Calculated properties

Within vdW-DF, BaScAgS2Te (space group Cmcm) (remark: doubtful) is found to have a hole effective mass (harmonic mean over directions) of 0.522 m_e. Be3CdSeTe3 (space group R3m) (lattice fixed to that of Be3ZnSeTe3) was studied in HSE06, where its calculated band-gap energy equals 1.62 eV. Within PET-OMat-S (machine-learned potential), Ga3AlPAs3 (space group Amm2) is found to have a lowest optical-branch frequency at the BZ center (negative for an imaginary mode) of 57.92 cm-1. MgZn5S3Se3 (space group P3m1) (biaxially strained by -1.2% in the (0001) plane) was studied in r2SCAN, where its cell parameter a equals 3.890 angstrom, its c equals 19.53 angstrom, its calculated density equals 4.441 g/cm³, its mean nearest-neighbor separation equals 2.365 angstrom, its min. Mg–1NN distance equals 2.406 angstrom and its longest Mg–neighbour distance in the first coordination sphere equals 2.580 angstrom. Within PBEsol, NiAs-type magnesium selenide (space group P63/mmc) (biaxially strained by +1.5% in the (0001) plane, cell otherwise fixed) is found to have a total energy per atom referenced to zero strain of 4.309 meV atom⁻¹ and a mean in-plane stress σ_∥ (positive = tensile) of 2.265 GPa. Within PBEsol, YAlGa (space group P-6m2) (remark: doubtful: it relaxed to a cell whose proportions differ from the given one's by over 8%) is found to have an elastic modulus C13 of 59.25 GPa, an elastic modulus C33 of 84.70 GPa, an elastic modulus C44 of 79.74 GPa, an isotropically averaged Drude plasma energy of 4.597 eV, an ω_p (basal plane) of 4.065 eV and a Drude plasma energy ħω_p along the c axis of 5.508 eV. Within PET-MAD-S 1.6 (machine-learned potential), BaAuSn (space group P63/mmc) (biaxially strained by -0.75% in the (11-20) plane) is found to have a total energy per atom referenced to zero strain of 0.706 meV atom⁻¹ and a mean in-plane stress σ_∥ (positive = tensile) of -0.513 GPa. Na3AgO2 (space group Ibam) was studied in PBEsol, where its lowest optical-branch frequency at the BZ center (negative for an imaginary mode) equals 100.6 cm-1, its average ε_∞ equals 4.112 and its directionally averaged long-wavelength refractive index equals 2.028. YCuOSe (space group P4/nmm) was studied in r2SCAN, where its static ε_r equals 18.9. Within r2SCAN, Li2LaBiSeS3 (space group Pm) is found to have a hole effective mass (harmonic mean over directions) of 0.446 m_e, a frequency of the highest optical mode at Γ in the computed cell of 279.1 cm-1 and an energy of mixing ΔE_mix (reference states: Li2LaBiSe4 and Li2LaBiS4, both in space group P2/m) of 7.566 meV atom⁻¹. Within r2SCAN, BaIn2Ga2 (space group I4/mmm) (under 4 GPa) is found to have an electronic DOS in a window of about ±0.2 eV centered on the Fermi energy of 0.195 states/eV per atom. Au4Cu (space group I4/mmm) was studied in PET-OMat-S (machine-learned potential), where its lowest optical-branch frequency at the BZ center (negative for an imaginary mode) equals 45.86 cm-1. Within DD-r2SCANH, FrBrCl (space group C2/m) is found to have a calculated band-gap energy of 4.63 eV. Within revTPSS, WMoSn (space group I4/mmm) is found to have an electronic DOS in a window of about ±0.2 eV centered on the Fermi energy of 0.342 states/eV per atom. Within r2SCAN, V5Ni (space group P2/m) is found to have a mean atomic volume of 12.7 A^3/atom. Within r2SCAN, SrAuNiZn (space group R3m) (remark: doubtful) is found to have an electron-phonon resistivity at 300 K of 71.7 uOhm cm. Within optB88-vdW, Ba2HFBr2 (space group P-4m2) is found to have a bulk modulus K of 40 GPa. InGe2Sb (space group I-42d) was studied in MS2, where its electronic DOS in a window of about ±0.2 eV centered on the Fermi energy equals 0.031 states/eV per atom. B3N2P (space group Imm2) (biaxially strained by +2.4% in the (100) plane) was studied in AM05, where its calculated smallest direct gap equals 0.215 eV. Within r2SCAN, NaRa2O6Br (space group Fm-3m) (lattice fixed to that of NaRa2O6I) is found to have a mean nearest-neighbor separation of 2.118 angstrom and an average distance from the Br site to its 6 nearest neighbors of 1.816 angstrom. Within N12, RbK2LaBr6 (space group R3) is found to have a shear modulus (VRH average) of 4.28 GPa, an isotropic Young's modulus in the Voigt–Reuss–Hill (VRH) scheme of 11.33 GPa, an elastic modulus C11 of 17.53 GPa, an elastic modulus C12 of 9.85 GPa and an elastic modulus C13 of 7.62 GPa. KNaLi2Be4SbP3 (space group Cm) was studied in PET-OMAD-S (machine-learned potential), where its formation energy from the elements equals -0.39 eV atom⁻¹. WTi5N3 (space group P3m1) (lattice fixed to that of WMo5N3) was studied in optB88-vdW, where its calculated band-gap energy equals 0.00 eV. PdNiGaAl (space group P4mm) was studied in SevenNet-l3i5 (machine-learned potential) (remark: doubtful: it relaxed to a cell whose proportions differ from the given one's by over 8%), where its mean atomic volume equals 13.6 A^3/atom. Y3PtZn2 (space group P-3m1) was studied in PET-OMat-S (machine-learned potential), where its lowest optical-branch frequency at the BZ center (negative for an imaginary mode) equals 45.10 cm-1. Within PBEsol, Li2SnO3 (lithium stannate) (space group Cmmm) is found to have a mean atomic volume of 10.4 A^3/atom. Within PET-MAD-S 1.6 (machine-learned potential), B4AlSb3As2 (space group Imm2) (+2.25% uniaxial strain along [001], other dimensions held) is found to have a total energy per atom referenced to zero strain of 4.648 meV atom⁻¹ and a uniaxial stress (tension positive) of 3.665 GPa. Within r2SCAN, BaAu2SiSe4 (space group I222) is found to have a formation energy from the elements of -0.87 eV atom⁻¹. Ti2PtNiGe2 (space group R3m) (+1% uniaxial strain along [0001]) was studied in r2SCAN, where its average lateral strain equals -0.264 %. Zn2Ga2O5 (space group R3m) (+1.5% biaxial strain in the (10-10) plane) was studied in MACE-MPA-0 (machine-learned potential), where its lowest optical-branch frequency at the BZ center (negative for an imaginary mode) equals 58.70 cm-1. In3Al2P5 (space group I-4m2) (biaxially strained by -1% in the (001) plane) was studied in HISS, where its calculated smallest direct gap equals 2.395 eV. Experimentally, In3Al2P5 (alloy, P63mc) has a band gap of 2.23 eV (nanostructure, 300 K, photoluminescence). Within r2SCAN, MgPb2SnS4 (space group P2/m) is found to have a lowest optical-branch frequency at the BZ center (negative for an imaginary mode) of 30.94 cm-1.